Simulation summary

AuGaPAs (Pmm2) | PBEsol | calculated VBM–CBM gap 0.0 eV
Sc2TaVAl2As2 (Pm) | PBEsol | average volume per atom 17 A^3/atom
Ga2CS (P3m1) | PBE+D3 (remark: doubtful: it includes the strain energy of another functional's geometry) | formation energy from the elements -0.3 eV/atom
BaPbHf2O6 (Cm) | PBE0@PBE | calculated VBM–CBM gap 5.9 eV
Co2ZrSi2 (I4/mmm), -2.25% uniaxial deformation along [110] | r²SCAN | lowest optical-branch frequency at the BZ center (negative for an imaginary mode) 169.0 cm^-1
CuNi3Al4 (P4/mmm) | SevenNet-0 (machine-learned potential) | average volume per atom 12 A^3/atom
alpha-Ge3N4, (0001) biaxial strain, ε∥ = -2.4%, ε⊥ = 0 | PBEsol | me* 0.27 m₀
Ni2Sn (P63/mmc) | PBEsol | formation energy from the elements -0.2 eV/atom
Hf2ZrSe6 (P-3m1), biaxially strained by +1.6% in the (0001) plane | SevenNet-0+D3(BJ) (machine-learned potential) | average volume per atom 25 A^3/atom
diamond-cubic Ge (Fd-3m) | TPSS (remark: without LO-TO splitting) | top zone-centre optical mode 281 cm^-1; vs measured: highest zone-centre phonon 300.6 cm⁻¹ (diamond, Raman)
L11 NiCu | LAK | ⟨vF⟩ 4.855 10⁵ m/s | maximum spin magnetic moment on a single atom 0.680 μB
Mo2SeS3, atomically thin sheet, uniaxial ε = +1.6% along the shortest lattice translation | r²SCAN | calculated VBM–CBM gap 1.8 eV
Pb2Se2VO8Cl (P2_1), +1.5% shear, axes [010] and [100] | r²SCAN | calculated smallest direct gap 1.643 eV
Sc2SeTe2, atomically thin sheet, +2.4% in-plane uniaxial strain perpendicular to the shortest lattice vector, other dimensions fixed | HSE06 | EA 4.4 eV
KLaSn2O6 (Amm2), biaxially strained by +1% in the (010) plane | PET-OMat-S (machine-learned potential) | energy difference ΔE with respect to the unstrained lattice 2.381 meV atom⁻¹ | average in-plane stress (tensile positive) 2.550 GPa
Mg2Ni9O13 (C2/m) | PBE+U | formation energy from the elements -1.4 eV/atom
TiZrC2 (P4/mmm) | PBEsol | lowest optical-branch frequency at the BZ center (negative for an imaginary mode) 248.2 cm^-1
In2Ga6Te3Se5 (P3m1), at 1 GPa | vdW-DF-cx | me* 0.06 m₀
Cs6OCl4 (R-3c), +2% biaxial strain in the (0001) plane, other dimensions held | PBE | energy difference ΔE with respect to the unstrained lattice 2.196 meV atom⁻¹ | average in-plane stress (tensile positive) 0.425 GPa
Nb2Cd3Sb4 (P-43m) | LDA (remark: doubtful: it includes the strain energy of another functional's geometry) | formation energy from the elements 0.4 eV/atom
GaN (P-6m2) | PBEsol+D3(BJ) | electronic density of states near the Fermi level (within about 0.2 eV) 0.274 states/eV per atom | ⟨vF⟩ 5.026 10⁵ m/s
V3As2O8 (P-1) | r²SCAN | maximum spin magnetic moment on a single atom 2.570 μB
TiVO4 (Pmmm), -1% biaxial strain in the (001) plane | PBEsol | magnetic moment 0.2 μB/atom
V6Cu2CO (P4/mmm), +1.5% biaxial strain in the (001) plane | PET-OMAD-S (machine-learned potential) | average volume per atom 12 A^3/atom
Mg2Zn5S6Se (R3m) | SevenNet-l3i5 (machine-learned potential) | G_Hill 24.34 GPa | Young's modulus (Voigt–Reuss–Hill average) 64.71 GPa | elastic constant C11 101.7 GPa | elastic constant C12 45.85 GPa | elastic constant C13 39.97 GPa | elastic constant C33 114.2 GPa
NaSH (P2_1/m) | PBE+D3(BJ) | crystal density 1.899 g/cc | nearest-neighbor distance averaged over all atoms 1.767 Å | a-axis length 3.827 Å | unit-cell parameter b 4.445 Å | cell length c 5.853 Å | β (conventional cell) 100.1 deg; vs measured: a = 3.916, b = 4.454, c = 5.938 Å (4 K, neutron powder diffraction, on the paper's own axes); NaSH (R-3m): density 1.79 g/cm³ (298 K)
YGa3B3 (R3m) | MACE-MPA-0 (machine-learned potential) | average volume per atom 17 A^3/atom
Sr3SnTi2O9 (P-3m1) | LDA | average volume per atom 12 A^3/atom
CoPd (P-6m2) | PBEsol | magnetic moment 1.1 μB/atom; vs measured: CoPd (phase not stated): saturation moment per atom 1.16 μB
In4GaScN6 (Cm) | GFN1-xTB (tight binding) | average volume per atom 14 A^3/atom
AlB2-type TaB2 (P6/mmm) | PBE | electronic density of states near the Fermi level (within about 0.2 eV) 0.344 states/eV per atom | ⟨vF⟩ 8.546 10⁵ m/s
Sr2Mn2O5 (Pbam), biaxially strained by +1.5% in the (010) plane | PBEsol+U (remark: not the ground state) | magnetic moment 0.9 μB/atom